Simulation summary

| crystal | symmetry | system | functional | remark | calculated VBM–CBM gap [eV] | measured |
|---|---|---|---|---|---|---|
| Rh2Cu7 | Fmmm | using the Rh2Pt7 cell parameters | DFT-HSE06 | - | 0.00 | - |
| TiNi4Al3 | I4/mmm | on the lattice of TiNi4In3 | AM05 | - | 0.00 | - |
| MnFe3PtCo | Pmm2 | - | DFT-PBEsol | doubtful | 0.00 | - |
| Pb4CdTe5 | C2/m | - | DFT-HSE06 | - | 0.74 | - |
| CdZrF6 | Cmme | - | DFT-HSE06 | - | 7.31 | - |
| Co5PtCu | I4mm | +1.5% [110]/[001] shear strain | PBEsol+DMFT | - | 0.00 | - |
| Ne | Fm-3m | - | vdW-DF3-opt2 | - | 11.61 | Ne (Fm-3m): band gap = 21.58 eV (at an unstated temperature, by optical transmission, on a film) |
| Al6C3N2 | R-3m | -0.5% uniaxial strain along [1-100] | DFT-r2SCAN | - | 0.00 | - |